- tetragonal ordered In0.5Ga0.5BN2 in No. 121: DFT (PBEsol) total (electronic + ionic) dielectric constant 13.8
- monoclinic HgSnZn2Te4 in No. 12: DFT (r2SCAN) wavenumber of the lowest-lying optical phonon at the Brillouin zone centre (negative if imaginary) 14.05 cm⁻¹
- 15R-silicon carbide in No. 160, under biaxial strain of +1.6% in the (11-20) plane: hybrid DFT (HSE06) perpendicular strain ε⊥ along the (11-20) normal -0.468 %
- TiSe in P63/mmc, +0.5% uniaxial strain along [0001]: DFT (r2SCAN) (remark: without LO-TO splitting) highest optical phonon frequency at Γ 262 cm⁻¹
- cubic Ba2AuP in No. 225: PET-OMat-S (machine-learned potential) wavenumber of the lowest-lying optical phonon at the Brillouin zone centre (negative if imaginary) 59.78 cm⁻¹, Tr(κL)/3 at 300 K 0.992 W m-1 K-1, directionally averaged lattice thermal conductivity at 300 K without isotope scattering 0.993 W m-1 K-1
- trigonal Ta2Mo2CN in No. 164: r2SCAN+SOC V/N 13.1 A^3/atom
- monoclinic bismuth niobate (BiNbO4) in No. 15, under biaxial strain of -2% in the (001) plane: hybrid DFT (HSE06) a-axis lattice constant 7.002 Å, b lattice parameter 11.02 Å, c 5.055 Å, crystallographic density Dx 7.892 g cm⁻³, average nearest-neighbor distance ⟨dNN⟩ 1.973 Å, min. Bi–1NN distance 2.333 Å [lab value: unstrained BiNbO4 (phase not stated): density 7.297 g/cm³ (from XRD lattice parameters)]
- monoclinic Sc2MoAlGa2 in No. 12: PET-OMAD-S (machine-learned potential) V/N 17.2 A^3/atom
- monoclinic ordered YScSe1.5S0.5 in No. 6: MACE-MPA-0 (machine-learned potential) B0 81 GPa
- tetragonal ordered Sr0.5Ca0.5HfN2 in No. 99: r2SCAN+D3(BJ)-ATM calculated E_gap 2.06 eV
- orthorhombic ordered Mg0.5Cd0.25Zn0.25Te in No. 25: DFT-LDA calculated lowest direct bandgap 1.458 eV
- tetragonal ZrAg5 in No. 123: PET-OMat-S (machine-learned potential) V/N 18.6 A^3/atom
- orthorhombic Ba2Cd3AuGe4 in No. 21: PET-MAD-S 1.6 (machine-learned potential) formation enthalpy -0.46 eV atom⁻¹
- cubic V3Ni in No. 223: PET-OMAD-S (machine-learned potential) V/N 12.2 A^3/atom
- trigonal Ge3Si2C in No. 156, under biaxial strain of +1.6% in the (11-20) plane: DFT-LDA V/N 18.3 A^3/atom
- indium phosphide (InP), +1.6% strain applied along the [110] axis: r2SCAN+D3(BJ)-ATM V/N 25.7 A^3/atom [lab value: unstrained InP (F-43m): volume 25.03 Å³/atom (diffraction)]
- trigonal Ga2C in No. 164, lattice parameters set to Al2C values: r2SCAN-L electronic DOS in a window of about ±0.2 eV centered on the Fermi energy 0.257 states/eV per atom, average Fermi velocity 6.783 10⁵ m/s
- cubic yttrium disilicate (Y2Si2O7) in No. 227: MACE-MPA-0 (machine-learned potential) B0 224 GPa [lab value: Y2Si2O7 (γ, P21/c): bulk modulus 112 GPa (ceramic)]
- monoclinic LaYTl2S4 in No. 10: DFT (r2SCAN) electron effective mass m* 1.46 m_0
- MgGaInSe2Te2 in C2: r2SCAN+rVV10 formation enthalpy -0.74 eV atom⁻¹
- orthorhombic HfTi2O in No. 65: hybrid DFT (HSE06) electronic DOS in a window of about ±0.2 eV centered on the Fermi energy 0.330 states/eV per atom, average Fermi velocity 4.899 10⁵ m/s
- trigonal TiSnTaSe6 in No. 156, under biaxial strain of +1% in the (10-10) plane: vdW-DF-C09 electronic DOS in a window of about ±0.2 eV centered on the Fermi energy 0.338 states/eV per atom
- tetragonal TiAu2 in No. 139, under biaxial strain of +2.4% in the (100) plane: DFT (PBEsol) electronic DOS in a window of about ±0.2 eV centered on the Fermi energy 0.587 states/eV per atom, average Fermi velocity 2.411 10⁵ m/s, DOS spin polarization near EF 23.77 %, maximum site-projected spin moment 0.297 μ_B, strain energy Es 4.854 meV atom⁻¹, average of the two in-plane principal stresses (tension taken as positive) 2.218 GPa
- Ga2AlBN4 in P-42m: SOGGA (remark: without LO-TO splitting) highest optical phonon frequency at Γ 753 cm⁻¹
- 1T-titanium ditelluride in No. 164, under +3% shear between [1-100] and [11-20]: HISS electronic DOS in a window of about ±0.2 eV centered on the Fermi energy 0.253 states/eV per atom, average Fermi velocity 4.448 10⁵ m/s
- monoclinic ordered Cd0.5Hg0.5Se in No. 8: hybrid DFT (HSE06) V/N 29.3 A^3/atom
- cubic ordered Ge0.5Si2.5N4 in No. 216, at 4 gigapascals: evGW0@r2SCAN calculated E_gap 5.22 eV
- CaLa2CoNi in Pm: DFT (PBEsol) V/N 24.9 A^3/atom
- B19 TiPt in No. 51, (001)-plane biaxial strain: +2%, cell clamped out of plane: DFT (PBEsol) wavenumber of the lowest-lying optical phonon at the Brillouin zone centre (negative if imaginary) 66.68 cm⁻¹
- tetragonal LaRhSiN in No. 129: DFT (PBEsol) (remark: without LO-TO splitting) highest optical phonon frequency at Γ 776 cm⁻¹
- rhombohedral InSc3O6 in No. 148: DFT-LDA calculated lowest direct bandgap 4.259 eV
- cubic Ti6ZnSn in No. 200: hybrid DFT (HSE06) νH 0.263, polycrystalline P-wave velocity 6.083 km/s, aggregate shear-wave velocity VS 3.447 km/s, θD from the mean sound velocity 444.4 K